Compound  Symmetry  Case  Functional  Remark  Result  experiment
TlAsS2  P21/c  -  HSE06  -  volume 28.2 Å³ per atom  volume 25.65 Å³/atom (diffraction)
orthoferrite YbFeO3  Pnma  -  r2SCAN+rVV10  -  calculated least direct gap 0.22 eV  optical gap 2.1 eV (orthorhombic)
TlInP2Se6  P-1  -  r2SCAN+D4  -  lattice constant a 6.487 Å; lattice constant b 7.644 Å; lattice constant c 12.263 Å; cell angle α 100.79 degrees; cell angle β 93.48 degrees; cell angle γ 113.07 degrees  -
cubic Ni2HfGa  Fm-3m  -  r2SCAN  -  formation energy -0.55 eV per atom  -
spinel LiTi2O4  Fd-3m  -  revPBE+D3  -  longitudinal speed of sound 7.72 km/s; transverse speed of sound 4.17 km/s; Debye temperature 631 K  Debye temperature 700 K (normal spinel, ceramic, 0 K, calorimetric, heat-pulse calorimetry)
alpha-WCl6  -  -  HSEsol  -  calculated band gap 2.74 eV  -
tetragonal Rb2Cu2TiS4  P4_2/mcm  -  revPBE+D3  -  formation energy -1.04 eV per atom  -
CeB6  Pm-3m  -  optB86b-vdW  -  bulk modulus 174 GPa  bulk modulus 168 GPa (simple cubic hexaboride, 300 K, ultrasound)
hexagonal LuMnO3  P6_3cm  -  BEEF-vdW  -  calculated least direct gap 0.64 eV  LuMnO3 (P63cm): smallest direct gap 1.5 eV (film, direct Tauc plot)
chalcopyrite LiGaTe2  I-42d  on the r2SCAN+rVV10 structure  DD-r2SCANH with spin-orbit coupling  -  calculated band gap 2.57 eV  band gap 2.31 eV (chalcopyrite)
orthorhombic KVO3  Pbcm  -  HSEsol  -  calculated least direct gap 4.82 eV  band gap 3.1 eV (powder, 295 K, diffuse reflectance)
monoclinic NaVSi2O6  C2/c  -  BEEF-vdW  -  lattice constant a 9.796 Å; lattice constant b 8.797 Å; lattice constant c 5.355 Å; cell angle β 106.51 degrees  a = 9.634, b = 8.741, c = 5.296 Å (on the paper's own axes)
hexagonal Ba4Ge3S9Cl2  P6_3  -  PBE  -  volume 29.4 Å³ per atom  volume 27.96 Å³/atom (293 K, diffraction)
chalcopyrite MgSiP2  I-42d  -  LDA  -  volume 20.3 Å³ per atom  volume 20.65 Å³/atom (diffraction)
double perovskite Ba2NiWO6  -  -  revPBE+D3  -  calculated band gap 1.68 eV  band gap 3.2 eV (powder, UV-visible diffuse reflectance)
Fe2B2O5  P-1  on the r2SCAN+U structure  PBEsol+DMFT at 600 K, paramagnetic  -  calculated band gap 3.80 eV  band gap 3.6 eV (absorption edge from diffuse reflectance)
tetragonal InPS4  I-4  -  PBE  -  lattice constant a 5.869 Å; lattice constant c 9.119 Å  a = 5.59 Å (tetragonal)
Li2In2SiS6  Cc  on the r2SCAN structure  G0W0@r2SCAN  -  calculated band gap 3.92 eV  band gap 3.61 eV (powder)
orthorhombic I  Cmce  -  BLYP  it relaxed far from the starting structure  electronic permittivity 4.52  -
fluorite-type LuH2  -  -  RPBE  -  volume 10.8 Å³ per atom  volume 10.62 Å³/atom (diffraction)
cubic Na2MoO4  Fd-3m  -  revPBE  -  formation energy -1.99 eV per atom  formation enthalpy -364 kcal/mol (298 K)
forsterite (Mg2SiO4)  Pnma  -  r2SCAN  -  cohesive energy 5.85 eV per atom  -
orthorhombic BiTaO4  Pnna  -  r2SCAN+rVV10, corrected for spin-orbit coupling  -  calculated band gap 3.26 eV  BiTaO4 (phase not stated): band gap 2.6 eV
monoclinic Tl2Te3  Cc  -  LAK  -  volume 41.8 Å³ per atom  volume 32.91 Å³/atom (diffraction)
CdCl2-type NiCl2  R-3m  -  revPBE+D3  D3 may have made this false  volume 19.2 Å³ per atom  volume 20.31 Å³/atom (diffraction)
bcc W  -  -  revPBE+D3  -  longitudinal speed of sound 5.31 km/s; transverse speed of sound 2.93 km/s; Debye temperature 389 K  longitudinal speed of sound 5.41 km/s (polycrystal, drawn), transverse speed of sound 2.9 km/s, Debye temperature 310 K (3-layer polytype, calorimetric, fitted where Cm = half of 3R)
scheelite-type BaWO4  -  -  RPBE  -  highest phonon at Γ with LO-TO splitting 894 cm⁻¹  -
cubic ErAu  Pm-3m  -  r2SCAN  -  volume 22.1 Å³ per atom  volume 21.94 Å³/atom (diffraction)
trigonal LiNbO3  -  -  PBE0  -  formation energy -2.68 eV per atom  formation enthalpy -1342 kJ/mol (rhombohedral, powder, 298 K, oxide melt solution calorimetry with thermochemical cycle)
triclinic La4Cu6MnS10  P-1  -  r2SCAN  -  calculated band gap 1.63 eV  -
cubic Pd  Fm-3m  -  optB88-vdW  -  elastic constant C33 199 GPa; elastic constant C44 65.5 GPa; elastic constant C66 65.5 GPa  C44 71.37 GPa (single crystal, 293 K, ultrasonic)
rock-salt SnTe  -  -  LAK  -  formation energy -0.15 eV per atom  formation enthalpy -59.4 kJ/mol